DFT results

When LiI (P63mc) is calculated with DFT (PBEsol), the B<sub>0</sub> is 16 GPa. Experimentally, LiI (NaCl structure, Fm-3m) has a bulk modulus of 17.1 GPa (298 K, adiabatic).
When AlB<sub>2</sub>As<sub>3</sub> (I-4m2) is calculated with DFT (PBE), the B<sub>0</sub> is 99 GPa.
When NaCl-type barium telluride (+1% isotropic strain within the (110) plane) is calculated with DFT (PBEsol), the B<sub>0</sub> is 30 GPa. As measured, unstrained BaTe (Fm-3m) has a bulk modulus of 35.8 GPa.
We ran DFT (PBEsol) on Pt2Si (P-62m) and found that its B<sub>0</sub> is 235 GPa.
We ran DFT (PBEsol) on MgZn2O3 (I-4m2) (+1.5% uniaxial strain along [001]) and found that its B<sub>0</sub> is 136 GPa.
When ScAl<sub>2</sub>N<sub>3</sub> (P3m1) is calculated with DFT (PBEsol), the B<sub>0</sub> is 176 GPa.
We ran DFT (PBEsol) on ordered Mg<sub>0.5</sub>Cd<sub>0.5</sub>Se (P3m1) and found that its B<sub>0</sub> is 50 GPa.
We ran PET-OMAD-S (machine-learned potential) on Ta<sub>2</sub>MoN<sub>3</sub> (P-6m2) and found that its B<sub>0</sub> is 326 GPa.
We ran DFT (PBE) on NaCl-type cesium bromide and found that its B<sub>0</sub> is 10 GPa. Experimentally, CsBr (Pm-3m) has a bulk modulus of 16.7 GPa.
We ran PET-OMAD-S (machine-learned potential) on half-Heusler LiInSi and found that its B<sub>0</sub> is 51 GPa.
We ran DFT (PBEsol) on L12 trititanium aluminide (Pm-3m) and found that its B<sub>0</sub> is 120 GPa. In the lab, Ti3Al (P63/mmc) shows a bulk modulus of 113 GPa.
When ordered Sc<sub>0.5</sub>Al<sub>0.5</sub>N (R-3m) is calculated with DFT (PBEsol), the B<sub>0</sub> is 233 GPa.
When Hf<sub>2</sub>MgB<sub>6</sub> (R-3m) is calculated with PET-OMAD-S (machine-learned potential), the B<sub>0</sub> is 206 GPa.
We ran DFT (PBEsol) on Li<sub>2</sub>MgAg<sub>3</sub> (P-3m1) and found that its B<sub>0</sub> is 57 GPa.
When Ti<sub>2</sub>MoRu (P4/mmm) is calculated with r2SCAN meta-GGA, the B<sub>0</sub> is 204 GPa.
When B2 TiRu (Pm-3m) (at 9 GPa) is calculated with PET-OMAD-S (machine-learned potential), the B<sub>0</sub> is 245 GPa.